With r2SCAN+D3(BJ), we obtain for a neutral cesium vacancy defect (VCs) (8-fold site) in Cs3 Nb1 O8 (I-42m) (supercell of 48 atoms) a theoretical maximum gap around the Fermi energy of 3.218 eV and a theoretical E_gap (HOMO-LUMO) of 0.000 eV.
Calculations on Cl9 Cr2 Rb3 (P63/mmc) with PBEsol+U yield a theoretical maximum gap around the Fermi energy of 2.380 eV and a theoretical E_gap (HOMO-LUMO) of 2.380 eV.
Calculations on Al5 N6 Sc1 (R3) with LDA yield a theoretical maximum gap around the Fermi energy of 3.745 eV and a theoretical E_gap (HOMO-LUMO) of 3.745 eV.
Calculations on Mg1 O5 Se2 (Pbcn) with PBE yield a theoretical maximum gap around the Fermi energy of 2.981 eV and a theoretical E_gap (HOMO-LUMO) of 2.981 eV.
Calculations on a substitutional germanium impurity at the aluminum site (GeAl) in Al1 Cs1 O2 (Fd-3m) (1/8 substitution) with BLYP yield a theoretical maximum gap around the Fermi energy of 3.834 eV and a theoretical E_gap (HOMO-LUMO) of 0.000 eV.
Calculations on a neutral germanium antisite on the silicon site (GeSi) (site 2 of 9) in ordered Ge0.1Si0.9 (Cm) (supercell of 30 atoms) with HSE06@PBE yield a theoretical maximum gap around the Fermi energy of 1.072 eV and a theoretical E_gap (HOMO-LUMO) of 1.072 eV.
With RPBE, we obtain for willemite-II Si3N4 (I-43d) a theoretical maximum gap around the Fermi energy of 4.117 eV and a theoretical E_gap (HOMO-LUMO) of 4.117 eV. As measured, Si3N4 (amorphous) has a band gap of 5.0 eV (298 K).
Calculations on N substituting for O (next to 3 Mg and 1 Zn) in MgZn2O3 (P3m1) (1 in 12) with LDA+U yield a theoretical maximum gap around the Fermi energy of 1.324 eV and a theoretical E_gap (HOMO-LUMO) of 0.000 eV. As measured, MgZn2O3 (alloy, P63mc) has a band gap of 3.99 eV (film, optical transmission).
Calculations on a B atom occupying a Zn lattice site in ScZnInO4 (R3m) (substituted fraction x = 1/4) with HSE06 yield a theoretical maximum gap around the Fermi energy of 2.960 eV and a theoretical E_gap (HOMO-LUMO) of 0.000 eV.
Calculations on a substitutional zinc impurity at the aluminum site (ZnAl) in Al1 Ga1 O3 (R32) (25% Zn-doped) with r²SCAN yield a theoretical maximum gap around the Fermi energy of 4.143 eV and a theoretical E_gap (HOMO-LUMO) of 0.000 eV. As measured, Al1 Ga1 O3 (alloy, R-3c) has a band gap of 6.45 eV (film, XPS energy-loss onset).
Calculations on the neutral hydrogen interstitial (H_i) in In1 Na1 Se2 (R-3m) (supercell of 28 atoms) with PBEsol yield a theoretical maximum gap around the Fermi energy of 0.992 eV and a theoretical E_gap (HOMO-LUMO) of 0.000 eV.
Calculations on MoSSe (P3m1) with LDA yield a theoretical maximum gap around the Fermi energy of 0.328 eV and a theoretical E_gap (HOMO-LUMO) of 0.328 eV. Experiment gives MoSSe (P3m1) a band gap of 1.96 eV (film, 1 layer, 13 K, scanning tunnelling spectroscopy).
With LDA, we obtain for ordered Ge0.25Si0.75O2 (C2) a theoretical maximum gap around the Fermi energy of 4.676 eV and a theoretical E_gap (HOMO-LUMO) of 4.676 eV.
Calculations on O2 Si1 (C2) with r²SCAN yield a theoretical maximum gap around the Fermi energy of 6.453 eV and a theoretical E_gap (HOMO-LUMO) of 6.453 eV. As measured, O2 Si1 (phase not stated) has a band gap of 9.0 eV (300 K).
With SCAN, we obtain for Li3 Nb1 S4 (P-43m) a theoretical maximum gap around the Fermi energy of 3.124 eV and a theoretical E_gap (HOMO-LUMO) of 3.124 eV.
Calculations on In2GaAl3N6 (Cm) with HSE06@PBE yield a theoretical maximum gap around the Fermi energy of 2.773 eV and a theoretical E_gap (HOMO-LUMO) of 2.773 eV.
Calculations on a neutral Mg vacancy (6-fold site) in Mg3P2 (P-3m1) (30-atom cell) with MS2 (remark: doubtful: the moment doesn't fit the electron count, so bands are partly filled on this k-mesh) yield a theoretical maximum gap around the Fermi energy of 1.470 eV and a theoretical E_gap (HOMO-LUMO) of 0.000 eV. In experiments on undoped Mg3P2 (Ia-3), the band gap is 1.6 eV (approximate value).
With r2SCAN+rVV10, we obtain for a neutral As vacancy (site 3 of 5) in In4Ga4As7Sb (Amm2) (32-atom cell) a theoretical maximum gap around the Fermi energy of 0.209 eV and a theoretical E_gap (HOMO-LUMO) of 0.000 eV.
With HSE06@PBE, we obtain for a neutral silicon vacancy defect (VSi) (site 2 of 2) in La1 O8 Si2 Ta1 (I-4m2) (supercell of 48 atoms) a theoretical maximum gap around the Fermi energy of 4.232 eV and a theoretical E_gap (HOMO-LUMO) of 4.232 eV.
With r²SCAN, we obtain for monoclinic RbTaO3 (C2/m) a theoretical maximum gap around the Fermi energy of 4.070 eV and a theoretical E_gap (HOMO-LUMO) of 4.070 eV.
With PBEsol, we obtain for the neutral hydrogen interstitial (H_i) in ordered Ga1.5Al0.5NP (Cm) (supercell of 32 atoms) a theoretical maximum gap around the Fermi energy of 0.406 eV and a theoretical E_gap (HOMO-LUMO) of 0.000 eV.
With PBEsol, we obtain for a substitutional tin impurity at the antimony site (SnSb) (next to 2 Al and 2 Ga) in ordered In0.4Ga0.2Al0.4Sb (Imm2) (10% Sn-doped) a theoretical maximum gap around the Fermi energy of 0.377 eV and a theoretical E_gap (HOMO-LUMO) of 0.000 eV.
Calculations on a neutral tungsten vacancy defect (VW) (site 2 of 4) in ordered WS0.75Se1.25 (Pm) (supercell of 24 atoms) with PBEsol0 yield a theoretical maximum gap around the Fermi energy of 0.993 eV and a theoretical E_gap (HOMO-LUMO) of 0.993 eV.
With BLYP, we obtain for a neutral barium vacancy defect (VBa) in Ba2 Bi1 O6 Ta1 (I4/m) (supercell of 30 atoms) a theoretical maximum gap around the Fermi energy of 2.121 eV and a theoretical E_gap (HOMO-LUMO) of 0.458 eV. Measurements on Ba2 Bi1 O6 Ta1 (R-3) find a band gap of 3.2 eV (film, 40 nm, optical absorption).
Calculations on ordered W0.5Mo0.5S2 (P-6m2) (biaxially strained by +3% in the (0001) plane) with HSE03 yield a theoretical maximum gap around the Fermi energy of 0.766 eV and a theoretical E_gap (HOMO-LUMO) of 0.766 eV. In the lab, unstrained W0.5Mo0.5S2 (alloy, P63/mmc) shows a band gap of 1.4 eV (photoluminescence at ambient conditions).
Calculations on a neutral hydrogen vacancy defect (VH) in B1 RbH (supercell of 32 atoms) with HSE06@PBE yield a theoretical maximum gap around the Fermi energy of 2.614 eV, a theoretical E_gap (HOMO-LUMO) of 0.959 eV, a net spin magnetic moment per cell of 1 Bohr magnetons and a maximum site-projected spin moment of 0.015 Bohr magnetons. Experiment gives undoped RbH (Fm-3m) an optical gap of 4.91 eV (at an unstated temperature, by optical transmission).
Calculations on N substituting for O (next to 2 Ga) in InGaO3 (R32) (1 in 24) with PBE0@PBE (remark: doubtful) yield a theoretical maximum gap around the Fermi energy of 2.875 eV. Experimentally, undoped InGaO3 (β-Ga2O3 type, C2/m) has a band gap of 3.3 eV (approximate).
Calculations on ZnSiO3 (Imm2) with PBE0@PBE yield a theoretical maximum gap around the Fermi energy of 5.240 eV and a theoretical E_gap (HOMO-LUMO) of 5.240 eV.
Calculations on F2 H1 In1 (P4/mmm) with HSE06@PBE yield a theoretical maximum gap around the Fermi energy of 2.264 eV and a theoretical E_gap (HOMO-LUMO) of 2.264 eV.
With HSE06@PBE, we obtain for ordered Sn0.5Ge2Si0.5N4 (C2/m) a theoretical maximum gap around the Fermi energy of 2.754 eV and a theoretical E_gap (HOMO-LUMO) of 2.754 eV.
Calculations on a neutral oxygen vacancy defect (VO) (4-fold site) in ordered Sn0.5Si0.5O2 (Cmmm) (supercell of 24 atoms) with PBE0@PBE yield a theoretical maximum gap around the Fermi energy of 4.144 eV and a theoretical E_gap (HOMO-LUMO) of 4.144 eV.
With MS2, we obtain for ordered MoS1.5Se0.5 (P3m1) a theoretical maximum gap around the Fermi energy of 0.782 eV and a theoretical E_gap (HOMO-LUMO) of 0.782 eV. When MoS1.5Se0.5 (alloy, P63/mmc) is measured, the optical gap is 1.79 eV (1 layer, photoluminescence).